DFT results

formula	symmetry	observed	theory	result
NbMn6Al2Ge4	P6/mmm	-	r2SCAN	density 6.95 g/cm³; energy above competing phases 88 meV/atom; cohesive energy 3.91 eV/atom; states at Fermi level 0.42 per eV per atom
KTi2F6	P-1	-	r2SCAN+U	formation energy -3.45 eV per atom
TlMoF8	I-4m2	-	r2SCAN+U	formation energy -2.34 eV per atom
sodium ferrate	Cmcm	-	PBE	magnetic moment 0.00 μB per atom
IrTeBr	P3m1	-	DD-r2SCANH with spin-orbit coupling	excess of the least direct gap over the band gap by DD-r2SCANH 0.17 eV
cesium tin fluoride	Pmmn	CsSnF3 (P21/c): volume 22.72 Å³/atom (296 K, diffraction)	rev-vdW-DF2	volume 24.5 Å³ per atom
yttrium calcium oxyborate	Cm	density 3.269 g/cm³	r2SCAN	density 3.29 g/cm³; energy above competing phases 2 meV/atom; cohesive energy 6.54 eV/atom
Cs2Ba3Sn12	P-31m	-	r2SCAN	density 4.99 g/cm³; energy above competing phases 94 meV/atom; cohesive energy 3.14 eV/atom; states at Fermi level 0.58 per eV per atom
NiFe2VO6	Pc	-	r2SCAN	largest atomic moment 3.70 μB; lead of parallel spins over the best other order -112 meV per magnetic atom
FeCr(BO3)2	R32	-	r2SCAN+rVV10	density 4.29 g/cm³; energy above competing phases -1 meV/atom; cohesive energy 6.21 eV/atom
LiFeI4	P-42c	-	r2SCAN+rVV10	largest atomic moment 3.71 μB; magnetisation 0.00 T; lead of parallel spins over the best other order -15 meV per magnetic atom
AlRuO4	I4_1md	-	PBE, unrelaxed	mean altermagnetic splitting in PBE 0.086 eV; largest altermagnetic splitting in PBE 0.40 eV; spin polarisation of a current along its best direction in PBE 48 %; largest site moment in PBE 0.83 μB